Simulation summary

[MACE-MPA-0 (machine-learned potential)] MgZrAu2Si2 (P-6m2): K_0 = 108 GPa
[PBEsol] Zr2VN3 (Amm2): softest optical mode frequency at q = 0 (negative if unstable) = 131.6 cm^-1, electron-phonon coupling strength λ = 0.600, electronic mean free path ℓ at 300 K = 2.863 nm
[r2SCAN] TiNbMoZn (P4mm), -3% uniaxial strain along [001], other dimensions held (remark: without LO-TO splitting): highest optical phonon frequency at Γ = 294 cm^-1
[PBEsol] W2NbAl (P4_2/mmc): elastic constant C44 = 107.2 GPa, ν_H = 0.269, longitudinal wave velocity of the polycrystalline aggregate = 5.634 km/s, polycrystalline transverse sound velocity = 3.165 km/s, Debye temperature (elastic) = 418.8 K
[PBEsol] ordered Sn0.375Si0.625 (R3m): Debye temperature (elastic) = 356.9 K
[LDA] RbAuS (Cmcm): V/N = 27.1 Å³/atom [experiment: volume = 29.63 Å³/atom (diffraction)]
[LDA] SrO2 (Cmcm): energy relative to the C2/c phase = 66.68 meV atom⁻¹
[HSE06] InGaAl2N4 (Cm): formation energy = -0.81 eV/atom
[N12-SX] half-Heusler NbIrGe (F-43m): calculated minimum direct energy gap = 2.206 eV
[LDA] Hf4InC2As (P-6m2): formation energy = -0.93 eV/atom
[r2SCAN+D3(BJ)-ATM] ZnGa2S2Te2 (C2): softest optical mode frequency at q = 0 (negative if unstable) = 68.54 cm^-1, average high-frequency dielectric constant = 7.307, n_∞ (orientational average) = 2.703
[MACE-MPA-0 (machine-learned potential)] ScBiO3 (C2/m): V/N = 14.8 Å³/atom [experiment: ScBiO3 (C2): volume = 13.73 Å³/atom (diffraction)]